Calculated properties

sarcopside-type Ni3P2O8, +3% axial strain along [010] at fixed cross-section by LAK -> largest on-site spin moment 1.745 Bohr magnetons
YSc2InN4 (yttrium scandium indium nitride) (space group Pmm2) by DFT-PBEsol -> average volume per atom 12.3 Å³ per atom
NiCdO4 (nickel cadmium oxide) (space group Amm2) by vdW-DF-C09 -> density of states within about 0.2 eV of the Fermi energy 0.499 states/eV per atom, near-EF spin polarization -10.95 %, largest on-site spin moment 0.168 Bohr magnetons
MgSnO2 (magnesium tin oxide) (space group P4mm), at 4 GPa by PBE+D3(BJ) -> dilatation ΔV/V -12.02 %
WS2 (tungsten sulfide) (space group P6_3/mmc), at 1 GPa by PBE+D3(BJ) (remark: without LO-TO splitting) -> ω_max(Γ) 441 cm^-1; vs expt.: WS2 (P63/mmc) at ambient pressure: highest zone-centre phonon 438.3 cm⁻¹ (powder, 300 K, infrared reflectance)
GaAlP2 (gallium aluminum phosphide) (space group P-4m2), (110) plane strained biaxially by +2.4% by GFN1-xTB (tight binding) -> average volume per atom 22.4 Å³ per atom
rock-salt PbTe by DFT (LDA) (remark: doubtful) -> direction-averaged optical dielectric constant 33.44, direction-averaged n(0) 5.782; vs expt.: electronic permittivity 32.8 (NaCl type, 300 K), refractive index 5.5 (at 10600 nm, 298 K)
SnSSe, 2D form by HSE03 (remark: doubtful) -> E_vac − E_CBM 5.21 eV